First-principles data

We ran r2SCAN meta-GGA on Sr4BaZn (space group P4/mmm) and found that its density of states within about 0.4 eV of the Fermi energy is 1.176 states/eV per atom and its maximum zone-centre phonon frequency ω_max of the modelled cell is 110.3 cm-1.

When germanium monosulfide (space group P3m1) is calculated with PBEsol on HSE06 bands with spin–orbit coupling (remark: doubtful), the μ_e,∥c (300 K) is 68.41 cm²/(V s) and the out-of-plane electron mobility at room temperature under in-plane strain is 68.41 cm²/(V s).

We ran r2SCAN meta-GGA on 2H-YCuO2 (space group P63/mmc) (uniaxial strain ε = -0.8% along [0001]) and found that its static dielectric constant is 10.

We ran DFT (PBEsol) on ScAgOSe (space group P4/nmm) and found that its minimum optical phonon frequency ω_min at the Γ point (imaginary modes negative) is 20.73 cm-1.

When AgRhSe2 (space group R-3m) is calculated with HSE06 hybrid DFT, the calculated band gap E_g is 0.5 eV.

When half-Heusler HfPtGe (space group F-43m) (uniaxial strain ε = +2.4% along [001]) is calculated with DFT (PBEsol) (remark: without LO-TO splitting), the ω_max(Γ) is 184 cm-1.

We ran r2SCAN meta-GGA on ZrNbAs (space group I4/mmm) (-1.6% equibiaxial strain in (001)) (remark: doubtful) and found that its energy relative to the unstrained structure is 9.391 meV atom⁻¹.

We ran optB86b-vdW+U on GdSnN (space group P4/nmm) and found that its density of states within about 0.2 eV of the Fermi energy is 0.519 states/eV per atom, its spin polarization ratio near the Fermi energy is 7.30 % and its maximum site-projected spin moment is 6.829 Bohr magnetons.

We ran HSE03+SOC on PtAlSi (space group P4/nmm) and found that its calculated band gap E_g is 0.0 eV.

We ran PBEsol+DMFT on NbAuAl2 (space group P4/mmm) (+2% (100) biaxial strain, out-of-plane dimension fixed) and found that its largest persistent d-electron local moment in the paramagnet is 0.110 Bohr magnetons, its maximum equal-time d-shell moment is 1.734 Bohr magnetons and its quasiparticle mass enhancement is 1.105.

When Te2SeSO8 (space group Cm) is calculated with HSE06 hybrid DFT, the density ρ is 4.329 g/cm3, the average nearest-neighbor distance is 1.704 Å, the lattice parameter along the a axis is 13.20 Å, the b is 6.653 Å, the lattice parameter β (conventional cell) is 108.4 deg and the average distance from S to its 3 nearest neighbors is 1.541 Å.

When VRh (space group Pm-3m) is calculated with MS-B86bl, the V/N is 14 Å³ per atom. Experimentally, VRh (P4/mmm) has a volume of 13.58 Å³/atom (diffraction).